First-principles data

* Cs2LiScCl6 (R-3m), +3.6% biaxial strain in the (10-10) plane: PBEsol volume 28 Å³/atom; vs experiment: unstrained Cs2LiScCl6 (R-3m): volume 27.66 Å³/atom (diffraction)
* Ti2VC3 (Immm): GFN1-xTB (tight binding) bulk modulus 259 GPa
* InAlB2As4 (R3m): PBE density of states within about 0.2 eV of the Fermi level 0.072 states/eV per atom
* FePtNi2 (P-3m1): r2SCAN net moment 1.2 μB/atom
* TiW (Cmmm), -1% biaxial strain in the (001) plane: LDA density of states within about 0.2 eV of the Fermi level 1.387 states/eV per atom, mean Fermi velocity 4.120 10⁵ m/s
* GeSiN2O (Cc), -1.5% biaxial strain in the (001) plane: PBE lattice constant a 9.073 Å, lattice constant b 5.599 Å, lattice constant c 5.045 Å, density 3.751 g/cm³, mean distance to the nearest neighbour 1.702 Å, shortest distance from O to its first shell of neighbours 1.634 Å
* niobium diboride (P6/mmm), on the lattice of ZrB2: PBEsol lowest optical phonon at the zone centre (negative if imaginary) 346.1 cm⁻¹
* Cd2HgF6 (P-3m1), -3% biaxial strain in the (0001) plane: HSE06@PBE calculated smallest direct gap 3.816 eV
* cubic Rb3Bi, +0.75% uniaxial strain along [111]: PBE volume 48 Å³/atom
* In2SeS, sheet, +2.4% uniaxial strain along a shortest lattice vector: PBE+D3 (remark: doubtful) electron affinity 4.7 eV
* hcp yttrium (P63/mmc): r2SCAN volume 34 Å³/atom; vs experiment: volume 33.18 Å³/atom (diffraction)
* CuFeP (P-62m), at 2 GPa: vdW-DF calculated band gap 0.0 eV
* WS2, sheet: PET-MAD-S 1.6 (machine-learned potential) mean in-plane Young's modulus of the sheet 139.9 N/m
* Hf4ZrCN4 (R3m): LDA (remark: doubtful: it includes the strain energy of another functional's geometry) energy of formation -1.9 eV/atom
* nickel titanate (R3c): r2SCAN volume 10 Å³/atom; vs experiment: NiTiO3 (R-3): volume 10.11 Å³/atom (diffraction)
* CaCl2-type VO2 (Pnnm): MACE-MPA-0 (machine-learned potential) energy relative to the Pnma structure -30.65 meV/atom